formula  space group  case  theory  remark  result  observed
hexagonal TaMo₂CN₂  P-6m2  (11-20) surface plane, 4.3 Å film  HISS  -  density of states within about 0.2 eV of the Fermi level 0.402 states/eV per atom  -
tetragonal TaFePt₂  I4/mmm  (100) surface plane, 3.8 Å film  HSE  -  net moment 0.65 μB/atom  -
Ti15Te10Br2  P-1  far pair  LDA  -  density of states within about 0.4 eV of the Fermi level 0.829 states/eV per atom  -
In2GaAl3As6  P31m  neutral H interstitial, 36-atom cell, from the pure elements  LDA  doubtful: it includes the strain energy of another functional's geometry  defect formation energy 1.37 eV  -
tetragonal Hg₃STe₂  I-4m2  (100) surface plane, 4.5 Å film  GGA-PBEsol  -  surface energy 0.14 J/m2  -
rhombohedral CuHfNS  R-3m  (11-20) surface plane, 3.6 Å film  GGA-PBEsol  -  electron affinity 4.42 eV  -
low cristobalite (SiO₂)  -  -  N12-SX  -  calculated band gap 7.66 eV  SiO2 (amorphous, fused silica): band gap 9.0 eV (298 K)
rhombohedral Ag₃Al  R-3m  (11-20) surface plane, 7.2 Å film  LDA  -  calculated band gap 0.00 eV  -
monoclinic BaLaAgS₃  C2/m  neutral missing Ag atom (VAg), 36-atom cell  HSE  -  calculated gap between filled and empty levels 0.000 eV  -
orthorhombic InGaPSb  Pmm2  -  HSE  -  calculated band gap 0.63 eV  -
rhombohedral BaNi₄O₈  R-3m  Sn atom occupying a Ni lattice site (SnNi) (site 1 of 2), 1 in 8  GGA-PBEsol  doubtful: the cells may differ in a second way, such as a distortion that only some of them made, so their differences needn't come from the stated change  density of states within about 0.4 eV of the Fermi level 0.464 states/eV per atom; spin polarisation near the Fermi level 57.55 %  -
orthorhombic Sr₂SnO₄  Cmce  Hf atom occupying a Sr lattice site (HfSr), 1 in 8  HSE  -  calculated widest gap near the Fermi level 3.023 eV; calculated gap between filled and empty levels 3.023 eV  undoped Sr2SnO4 (Cmce): optical gap 4.6 eV (roughly, at an unstated temperature, by optical absorption)
cubic Fe₁₅Co  Pm-3m  neutral He interstitial (Heᵢ), 32-atom cell, Fe-rich  SevenNet-l3i5 (machine-learned potential)  -  defect formation energy 3.20 eV  -
cubic MgPtCuIn  F-43m  -  r²SCAN  -  density of states within about 0.4 eV of the Fermi level 0.298 states/eV per atom  -
cubic In₂Si₂O₇  Fd-3m  Fe atom occupying an In lattice site (FeIn), 1 in 8  r²SCAN  -  net spin moment of the cell 5 μB; largest spin moment on one atom 3.973 μB  -
tetragonal Zr₂AuAl₂  P4/mbm  -  r²SCAN  -  energy of formation -0.65 eV/atom  -
rhombohedral SiSbTe₃  R-3  -  optPBE-vdW  -  volume 34.1 Å³/atom  -
hexagonal Zr₆RuSe₂  P-62m  -  r²SCAN  -  elastic constant C33 188.3 GPa; elastic constant C44 74.05 GPa; Poisson's ratio (Hill average) 0.293; longitudinal speed of sound in a polycrystal 5.268 km/s; transverse speed of sound in a polycrystal 2.853 km/s; elastic Debye temperature 349.6 K  -
monoclinic ScO₂  C2/m  As atom occupying an O lattice site (AsO) (next to 4 Sc), 1 in 16  GGA-PBEsol  -  substitution energy 5.59 eV  -
hexagonal HfPo  P6₃/mmc  (11-20) surface plane, 7.4 Å film  r²SCAN  -  surface energy 0.54 J/m2  -
orthorhombic PbO₂  Pnma  Si atom occupying a Pb lattice site (SiPb), 1 in 8  r²SCAN  doubtful: the average over energy may be far from the value at the Fermi level itself, and can even change the other way  density of states within about 0.4 eV of the Fermi level 0.284 states/eV per atom  -
Y6Au5Sn  Cmmm  -  rev-vdW-DF2  -  density of states within about 0.4 eV of the Fermi level 0.725 states/eV per atom  -
orthorhombic MnFe₅Co₂  Cmm2  (010) surface plane, 5.9 Å film  GGA-PBEsol  doubtful: the cells may be in different spin or electronic states, so their differences needn't come from the stated change  density of states within about 0.2 eV of the Fermi level 1.115 states/eV per atom; spin polarisation near the Fermi level -33.70 %  -
hexagonal Bi₂Ge₃O₉  P6₃/m  Te atom occupying a Bi lattice site (TeBi), 1 in 4  r2SCAN+D3(BJ)  -  lattice constant a 7.016 Å; lattice constant c 9.756 Å; mean distance from the doped site to its 3 nearest neighbours 1.956 Å; change in volume per atom 0.701 %  -
tetragonal La₂YSn  P4/mmm  -  rMS-RPBEl  -  density of states within about 0.4 eV of the Fermi level 1.202 states/eV per atom  -
tetragonal PtCu₂Al  I-4m2  (100) surface plane, 3.7 Å film  HISS  doubtful  density of states within about 0.2 eV of the Fermi level 0.316 states/eV per atom  -
tetragonal Sr₂RuZnO₆  I4/m  neutral missing Zn atom (VZn), 40-atom cell  PBEsol+DMFT  -  largest lasting moment of a d shell in the paramagnet 1.488 μB; largest instantaneous moment of a d shell 2.109 μB  -
monoclinic Mg₃Se₂Te  Cc  -  HISS  -  calculated smallest direct gap 3.622 eV  -
hexagonal Mn₃Fe₂Ge₃  P6₃/mcm  -  GGA-PBEsol  -  volume 12.7 Å³/atom  -
tetragonal FeNi₂  I4₁/amd  -  GGA-PBEsol  -  transverse speed of sound in a polycrystal 3.421 km/s; elastic Debye temperature 516.5 K  -
orthorhombic La₅Si₂Te  Fmmm  neutral missing Te atom (VTe), 32-atom cell, from the pure elements  r²SCAN  doubtful: this method may have relaxed the cell to another structure than the given one  defect formation energy 4.23 eV  -
K2CdSn  Cmcm  -  r²SCAN  -  lattice constant a 10.93 Å; lattice constant b 8.595 Å; lattice constant c 6.443 Å  -